Calculated properties

| formula | space group | system | theory | remark | result | expt. |
|---|---|---|---|---|---|---|
| HfZr3WC5 | R3m | - | PET-OMAD-S (machine-learned potential) | - | volume 12.0 Å³ per atom | - |
| Mg2SnGeO6 | R3 | - | r2SCAN+D3(BJ) | - | computed smallest direct gap 4.042 eV | - |
| diamond-cubic Ge | Fd-3m | - | DFT (PBE) | - | volume 23.9 Å³ per atom | volume = 22.64 Å³/atom (298 K, diffraction) |
| Bi2MnS4 | - | two-dimensional crystal | DFT (PBEsol) | without LO-TO splitting | highest zone-center phonon frequency 279 cm⁻¹ | - |